DFT results

We ran PBEsol on Ca3NF3 (#11) and found that its volume is 15 Å³ per atom. We ran HSE06 on HgZn2SeTe2 (Imm2) (+1% uniaxial strain along [010]) and found that its volume is 29 Å³ per atom. When La6As3PSe2 (C2) is calculated with HSEsol+SOC, the volume is 28 Å³ per atom. We ran HSE06 on BeHg2Zn2Se5 (#119) (+2.4% uniaxial deformation along [100]) and found that its volume is 24 Å³ per atom. When Fr2KScBr2Cl4 (#139) is calculated with r2SCAN+SOC, the volume is 35 Å³ per atom. We ran PET-OMAD-S (machine-learned potential) on β-TeO3 (external pressure of 6 GPa) and found that its volume is 12 Å³ per atom. Experimentally, TeO3 (R-3c) at ambient pressure has a volume of 11.27 Å³/atom (diffraction). When HfTe (#109) is calculated with HSE06, the volume is 23 Å³ per atom. When MnCuF6 (#148) is calculated with LDA (remark: not the ground state; doubtful: the cell isn't fully relaxed), the volume is 10 Å³ per atom. When Ge3Si3C2 (#25) (external pressure of 6 GPa) is calculated with r²SCAN, the volume is 15 Å³ per atom. We ran PBEsol on In4Ga2P3As3 (#156) (external pressure of 4 GPa) and found that its volume is 24 Å³ per atom. When IrSnS (#14) is calculated with r²SCAN, the volume is 19 Å³ per atom. When Na2Pd3Se4 (#69) is calculated with PBEsol, the volume is 22 Å³ per atom. We ran TM on HfV3B8 (#191) and found that its volume is 8 Å³ per atom. We ran rVV10 on V3MoSe2Te6 (#156) and found that its volume is 25 Å³ per atom. When Li4Hf2ZnIn5 (#139) is calculated with HISS, the volume is 19 Å³ per atom. We ran HSEsol on Rh2NiAl (#123) and found that its volume is 12 Å³ per atom.